Simulation summary

Crystal  Symmetry  System  Functional  Volume [Å³/atom]  lab value
ferroelectric LiTaO₃  -  +3% uniaxial strain parallel to [0001]  r²SCAN  10.7  unstrained LiTaO3 (R3c): volume 10.57 Å³/atom (293 K, diffraction)
Ag₂Ga₂S₃Te  #156  under 1 GPa  r2SCAN+D3(BJ)  23.0  -
Sc₂ZnGeO₆  #146  -  SevenNet-l3i5 (machine-learned potential)  11.6  -
3R-WS2  R3m  -  rev-vdW-DF2  18.0  volume 17.74 Å³/atom (diffraction)
Cs₂ThBr₅I  #107  +0.8% uniaxial strain parallel to [100]  PET-MAD-S 1.6 (machine-learned potential)  41.5  -
MgZrPdAl  #216  -  MS2  17.7  -
Rh2ZnIn  P4/mmm  -2% biaxial strain in the (110) plane  mBEEF  14.4  -
A15 Ta3Au  Pm-3n  -  r2SCAN-L  17.9  volume 17.78 Å³/atom (diffraction)
NaO  #12  -  MACE-MPA-0 (machine-learned potential)  14.8  NaO (P-62m): volume 12.40 Å³/atom (diffraction)
TiPb  #63  -  PET-MAD-S 1.6 (machine-learned potential)  22.2  -
Cu₃PS₄  #31  biaxial ε∥ = +0.8%, (001) plane  GGA-PBEsol  16.9  unstrained Cu3PS4 (Pmn21): volume 17.52 Å³/atom (diffraction)
HfZrO₄  #88  -  LDA  10.6  -
ZrNbSi  #46  -  rSCAN  17.7  -
InGa₃P₃As  #160  -  HISS  21.8  -
Al2Tl2SSe3  P3m1  -3% biaxial strain in the (0001) plane  WC  21.5  -
In3Ga4P6As  R3m  -  GGA-PBEsol  22.7  -
ZnHgSe₂  #8  +1% uniaxial strain parallel to [001]  GGA-PBEsol  25.5  -
Ta2VC3  P4/nmm  -  HSE06  10.4  -
ZrTaAu₈  #65  -  SOGGA  17.2  -
CrB-type YSi  -  -1.5% uniaxial strain parallel to [010]  HSE06  21.3  -
Ga3AlP2As2  R3m  -  PBE0  21.6  -
Pb₃Hg₂S₃Te₂  #160  -  HSE06  27.1  -
In₃AlP₂Sb₂  #156  -  LDA  27.7  -
CaMgPd₂Ge₂  #164  -  MS2  18.7  -
Be₂SeTe  #122  biaxial ε∥ = +2.25%, (100) plane  r²SCAN  20.3  -
HfZrGe₂As₂  #99  -  GGA-PBEsol  18.2  -
Sr₄AsBiO  #107  -  MACE-MPA-0+D3(BJ) (machine-learned potential)  29.1  -
RbCsPtC₂  #156  -  HSE06  28.2  -
Rb3K3Te2SSe3  R3  -  SOGGA11  50.1  -
InNbO₄  #65  -  HSE06  12.3  InNbO4 (P2/c): volume 11.96 Å³/atom (diffraction)
CdSnSiO₅  #15  -  r2SCAN+D3(BJ)-ATM  12.1  -
NiCuSb₂  #164  -  LDA  17.6  volume 18.26 Å³/atom (diffraction)